{"compound": "rhombohedral LiGeAs", "space_group": "R-3m, rhombohedral", "method": "LAK", "remark": "doubtful: the gap is so narrow that the bands may be crossed or inverted", "calculated minimum direct energy gap [eV]": 0.132}
{"compound": "cubic YPt4Ag", "space_group": "F-43m, cubic", "method": "PET-MAD-S 1.6 (machine-learned potential)", "longitudinal wave speed cL in a polycrystal [km/s]": 4.216, "shear sound speed (polycrystalline) [km/s]": 2.306, "θD from elastic constants [K]": 292.9}
{"compound": "tetragonal Mg3Pt2Au", "space_group": "P4/mmm, tetragonal", "method": "OFR2", "heat of formation [eV atom⁻¹]": -0.75}
{"compound": "A-type Y2O3", "space_group": "P-3m1", "system": "+2.4% biaxial strain in the (0001) plane, other dimensions held", "method": "PBEsol", "remark": "without LO-TO splitting", "highest-frequency Γ mode without LO–TO splitting [cm^-1]": 460, "experiment": "unstrained Y2O3 (Ia-3): highest zone-centre phonon 592 cm⁻¹ (powder, Raman)"}
{"compound": "trigonal In2AlN3", "space_group": "P3m1, trigonal", "system": "-0.5% uniaxial strain along [0001]", "method": "HSE06", "calculated energy gap [eV]": 1.40}
{"compound": "rhombohedral Mg4SnSe2Te3", "space_group": "R3m, rhombohedral", "system": "+2% biaxial strain in the (0001) plane", "method": "r²SCAN+rVV10", "strain energy [meV/atom]": 6.218, "⟨σ∥⟩ (tension positive) [GPa]": 1.945}
{"compound": "Nb2Ru", "space_group": "P-3m1", "method": "r2SCAN", "DOS within ~0.2 eV of EF [states/eV per atom]": 0.425}
{"compound": "rhombohedral EuOF", "method": "HISS", "net magnetization [μB/atom]": 2.00}
{"compound": "InAl3As2Sb2", "space_group": "R3m", "method": "r2SCAN", "calculated energy gap [eV]": 0.82}
{"compound": "cubic Cr4NiGaS8", "space_group": "F-43m, cubic", "method": "PBEsol", "DOS within ~0.4 eV of EF [states/eV per atom]": 0.439, "spin polarization P close to the Fermi level [%]": 58.18, "arithmetic mean of the Voigt and Reuss shear moduli [GPa]": 20.22, "isotropic Young's modulus in the Voigt–Reuss–Hill (VRH) scheme [GPa]": 56.69, "elastic constant C11 [GPa]": 139.1, "elastic constant C12 [GPa]": 74.58}
{"compound": "ZrTi", "space_group": "P-3m1", "system": "2 + 2 superlattice", "method": "HSE06", "DOS within ~0.4 eV of EF [states/eV per atom]": 0.714}
{"compound": "CdSiP2", "space_group": "I-42d", "system": "+1.5% uniaxial strain along [100], other dimensions held", "method": "r2SCAN", "strain energy [meV/atom]": 1.866, "longitudinal stress in uniaxial tension (+) or compression (−) [GPa]": 1.866}
{"compound": "cubic Zr2RuRh", "space_group": "Fm-3m, cubic", "method": "PBEsol", "heat of formation [eV atom⁻¹]": -0.68}
{"compound": "monoclinic Ge7C", "space_group": "Cm, monoclinic", "method": "PBEsol", "heat of formation [eV atom⁻¹]": 0.27}
{"compound": "TiIrCu", "space_group": "I4mm", "system": "on the lattice of TiNiCu", "method": "LDA", "ρλ perpendicular to the c-axis [10⁻¹⁶ Ω m²]": 26.89, "out-of-plane (c-axis) ρλ product [10⁻¹⁶ Ω m²]": 66.84}
{"compound": "monoclinic BaSrH3Cl", "space_group": "C2/m, monoclinic", "method": "r2SCAN", "average nearest-neighbor distance at the 14-coordinate Cl site [Å]": 3.385}
{"compound": "orthorhombic ZnYGaSn", "space_group": "Pmmm, orthorhombic", "method": "r2SCAN", "atomic volume [Å³ per atom]": 20.8}
{"compound": "tetragonal Cs2MgI2Cl2", "space_group": "I4/mmm, tetragonal", "system": "-1.5% uniaxial strain along [100]", "method": "r²SCAN+D3(BJ)-ATM", "calculated minimum direct energy gap [eV]": 4.102}
{"compound": "Co2WSi3", "space_group": "P-4m2", "method": "optB86b-vdW", "remark": "without LO-TO splitting", "highest-frequency Γ mode without LO–TO splitting [cm^-1]": 399}
{"compound": "tetragonal Ca6MgCd3In2", "space_group": "I4mm, tetragonal", "method": "PBEsol", "DOS within ~0.4 eV of EF [states/eV per atom]": 0.604, "maximum zone-centre vibrational frequency of the computational cell [cm^-1]": 208.6}
{"compound": "cubic Sc3Au", "space_group": "Pm-3n, cubic", "method": "PBEsol", "remark": "without LO-TO splitting", "highest-frequency Γ mode without LO–TO splitting [cm^-1]": 273}
{"compound": "trigonal CsYTe2", "space_group": "P-3m1, trigonal", "method": "PET-OMat-S (machine-learned potential)", "compression modulus [GPa]": 26}
{"compound": "tetragonal CsBeAs", "space_group": "P4/nmm, tetragonal", "method": "WC", "atomic volume [Å³ per atom]": 25.7}
{"compound": "PtIn2", "space_group": "Fm-3m", "system": "-2.4% biaxial strain in the (111) plane", "method": "HSE06", "calculated energy gap [eV]": 0.00}
{"compound": "Ti2InO", "space_group": "P63/mmc", "method": "RPA@r²SCAN", "heat of formation [eV atom⁻¹]": -1.39}
{"compound": "orthorhombic LaAg4Zn", "space_group": "Cmmm, orthorhombic", "method": "HSE06", "DOS within ~0.2 eV of EF [states/eV per atom]": 0.472}
{"compound": "cubic RhPdCuAl", "space_group": "F-43m, cubic", "method": "HSE06", "remark": "without LO-TO splitting", "highest-frequency Γ mode without LO–TO splitting [cm^-1]": 278}
{"compound": "Ta2V3", "space_group": "Fmmm", "system": "at 4 GPa", "method": "r2SCAN", "longest center-to-vertex distance in the Ta coordination polyhedron [Å]": 3.326, "volumetric change [%]": -1.972}
{"compound": "trigonal WHfNbO6", "space_group": "P312, trigonal", "method": "r2SCAN", "DOS within ~0.2 eV of EF [states/eV per atom]": 0.795}
{"compound": "RbLuIn2I6", "space_group": "R3", "method": "r2SCAN", "compression modulus [GPa]": 11}
{"compound": "trigonal CsNaZn2Sb2", "space_group": "P-3m1, trigonal", "method": "PBEsol", "heat of formation [eV atom⁻¹]": -0.33}
{"compound": "monoclinic WPt2Ni2", "space_group": "C2/m, monoclinic", "method": "mBEEF", "heat of formation [eV atom⁻¹]": -0.26}